{"formula": "cubic CdPtMg2", "sg": "Fm-3m, #225", "xc": "r²SCAN", "total magnetic moment per atom [μB per atom]": 0.0}
{"formula": "NbMnSb", "sg": "F-43m", "xc": "r²SCAN", "largest local moment [Bohr magnetons]": 2.16, "saturation magnetization [T]": 0.21, "magnitude of the spin polarisation of the Fermi-level density of states [%]": 100}
{"formula": "orthorhombic Ru2ThB2", "sg": "Fddd, #70", "xc": "r²SCAN", "average volume per atom [Å^3/atom]": 15}
{"formula": "YO", "sg": "Fm-3m", "xc": "r²SCAN", "average volume per atom [Å^3/atom]": 14}
{"formula": "trigonal NiSe2 (nickel diselenide)", "sg": "P-3m1, #164", "xc": "r²SCAN+rVV10", "calculated E_g [eV]": 0.0}
{"formula": "rhombohedral BiCa2TlO6", "sg": "R3, #146", "xc": "HSE06", "calculated smallest direct gap [eV]": 2.84}
{"formula": "orthorhombic BiInO3 (bismuth indate)", "sg": "Pnma, #62", "measured": "volume 13.99 Å³/atom (diffraction)", "xc": "r²SCAN", "average volume per atom [Å^3/atom]": 14}
{"formula": "orthorhombic Nb2CsSe4(001) slab", "sg": "Pmm2, #25", "xc": "r²SCAN", "γ_surf [J/m2]": 0.6}
{"formula": "orthorhombic TaO5As", "sg": "Pnma, #62", "xc": "DD-r²SCANH with spin-orbit coupling", "calculated E_g [eV]": 6.1}
{"formula": "GeH2Cl(NHMe), 250 °C", "xc": "B3LYP-D3(BJ) saddle energies with OrbMol vibrations in transition-state theory", "log₁₀(selectivity for oxide)": 2.11}
{"formula": "monoclinic MoNbO5Cl", "sg": "Pm, #6", "xc": "r²SCAN+D4", "total magnetic moment per atom [μB per atom]": 0.0}
{"formula": "tetragonal Fe2HfSi2", "sg": "I4/mmm, #139", "xc": "r²SCAN", "largest local moment [Bohr magnetons]": 2.51, "saturation magnetization [T]": 0.00, "magnitude of the spin polarisation of the Fermi-level density of states [%]": 0.0, "energy change from FM to the most stable non-FM ordering [meV per magnetic atom]": -18}
{"formula": "rhombohedral Pt8NbTi", "sg": "R-3m, #166", "xc": "r²SCAN", "formation energy [eV per atom]": -0.7}
{"formula": "Hf2CoCu", "sg": "Fm-3m", "xc": "r²SCAN", "largest local moment [Bohr magnetons]": 1.50, "saturation magnetization [T]": 0.08, "magnitude of the spin polarisation of the Fermi-level density of states [%]": 14, "energy change from FM to the most stable non-FM ordering [meV per magnetic atom]": 61}
{"formula": "monoclinic Cr3O2Cl2", "sg": "C2/m, #12", "xc": "r²SCAN+U+rVV10", "average volume per atom [Å^3/atom]": 16}
{"formula": "cubic ScO (scandium monoxide)", "sg": "Fm-3m, #225", "case": "(311) surface plane", "xc": "GGA-PBE", "γ_surf [J/m2]": 1.1}
{"formula": "Si with 35% Ge, doped with 10^20 cm⁻³ B, grown at 800 °C", "xc": "VASP (PBEsol with hybrid band edges)", "remark": "an upper limit", "log10 of the compensating charge concentration in cm⁻³": 12}
{"formula": "tetragonal In4NiPa2Te2", "sg": "I-4m2, #119", "xc": "r²SCAN", "density [g/cm^3]": 8.99, "decomposition energy (negative if stable) [meV atom⁻¹]": 138, "cohesive energy per atom [eV per atom]": 3.90, "total DOS at the Fermi energy [per eV per atom]": 0.76}
{"formula": "hexagonal Au2Ba(11-22) slab", "sg": "P6/mmm, #191", "xc": "r²SCAN", "WF [eV]": 2.8}
{"formula": "half-Heusler CoZrSb", "xc": "r²SCAN", "formation energy [eV per atom]": -0.8}
{"formula": "Ta3S2", "sg": "Aem2", "xc": "r²SCAN", "formation energy [eV per atom]": -0.9}
{"formula": "B2SeS2", "sg": "I41md", "xc": "r²SCAN+rVV10", "formation energy [eV per atom]": -0.4}
{"formula": "tetragonal Sn4RhCs", "sg": "I4/mcm, #140", "xc": "GGA-PBE", "average volume per atom [Å^3/atom]": 33}
{"formula": "ThFe2Si2", "sg": "I4/mmm", "case": "(001) surface, no spin", "xc": "GGA-PBE", "γ_surf [J/m2]": 1.6}
{"formula": "1×10¹³ cm⁻³ Zn-doped GaP with +0.6% lattice strain", "xc": "effective-mass theory with HSE06 parameters and dopant level", "remark": "the next with an even envelope", "energy difference between the ground state and the next level [meV]": 34.8}
{"formula": "Ba-doped Al24Ga12N36", "xc": "VASP (PBE)", "energy of the defect level above the VB edge [eV]": 1.039, "decimal logarithm of the coefficient of hole capture [cm³/s]": -13.0, "DLTS peak position [K]": 733, "rate coefficient for radiative electron capture [10⁻¹³ cm³/s]": 0.377}
{"formula": "monoclinic OsLa2SiAs(20-1) slab", "sg": "C2/m, #12", "xc": "r²SCAN", "WF [eV]": 2.2}
{"formula": "cubic SnPbLi2", "sg": "Fm-3m, #225", "xc": "GGA-PBE", "formation energy [eV per atom]": -0.3}
{"formula": "tetragonal PdCs2H4", "sg": "P42/mnm, #136", "xc": "HSE06", "calculated E_g [eV]": 4.2}
{"formula": "GaAs with 50% GaP, doped with 10^18.9 cm⁻³ Mg, grown at 1000 °C with anion share 0.8 and 10^−2 bar of hydrogen, annealed at 500 °C", "xc": "VASP (PBEsol)", "remark": "in holes, at the solubility limit", "log10 of the doping limit per cubic centimeter": 19.71}
{"formula": "H in a dilute W–Nb alloy (8 ppm Nb) at 280 °C", "xc": "PBE with harmonic transition-state theory and trapping", "log10 of the apparent diffusivity in m²/s": -8.491, "log₁₀ of the permeability Φ in mol/(m·s·Pa^0.5)": -17.87}
{"formula": "monoclinic CuTlO", "sg": "C2/m, #12", "xc": "HSE06", "calculated smallest direct gap [eV]": 1.82}